First-principles data

In experiments on GePdTi (P-62m) at ambient pressure, the volume is 15.52 Å³/atom (293 K, diffraction). cubic GePdTi (F-43m) (under an applied pressure of 5 GPa) was studied in LDA, where its volume equals 16.1 A^3/atom. Within PET-OMat-S (machine-learned potential), 211 MAX phase AlCNb$_{2}$ (-4.5% equibiaxial strain in (10-10)) is found to have a volume of 14.0 A^3/atom.